{"compound": "trigonal AlIn2NP2", "space_group": "P3m1", "method": "PET-MAD-S 1.6 (machine-learned potential)", "mean atomic volume [A^3/atom]": 20.2}
{"compound": "monoclinic SnPd5", "space_group": "C2/m", "system": "(010) biaxial strain, ε = +3%", "method": "r2SCAN", "mean atomic volume [A^3/atom]": 15.8}
{"compound": "orthorhombic TiZr2SiO8", "space_group": "Imm2", "method": "MACE-MPA-0 (machine-learned potential)", "mean atomic volume [A^3/atom]": 11.3}
{"compound": "trigonal Pt3SnS6Se2", "space_group": "P3m1", "method": "HSE06+D3(BJ)", "mean atomic volume [A^3/atom]": 18.8}
{"compound": "tetragonal AuAgBeSiS4", "space_group": "I-4", "method": "PET-OMat-S (machine-learned potential)", "mean atomic volume [A^3/atom]": 19.3}
{"compound": "rhombohedral Sr2CN2O", "space_group": "R-3m", "method": "r2SCAN", "mean atomic volume [A^3/atom]": 17.0}
{"compound": "monoclinic silicon carbide (SiC)", "space_group": "C2/m", "system": "under uniaxial strain of -2.4% in the [100] direction", "method": "HSE06", "mean atomic volume [A^3/atom]": 10.5, "experiment": "unstrained SiC (R3m): volume 10.36 Å³/atom (diffraction)"}
{"compound": "trigonal Bi4Cu2Mg2Ba3", "space_group": "P-3m1", "method": "HSE06", "mean atomic volume [A^3/atom]": 32.4}